Simulation summary

Compound & Symmetry & Functional & V/N [Å3/atom] & experiment \\
\hline
ordered Mg$_2$Sn$_{0.5}$Si$_{0.5}$O$_4$ & P3m1, No. 156 & PET-OMAD-S+D3(BJ) (machine-learned potential) & 11.0 & - \\
InVO$_4$ (indium vanadate) & I4$_1$/a, No. 88 & PBEsol+U & 11.1 & InVO4 (Cmcm): volume 13.53 Å³/atom (diffraction) \\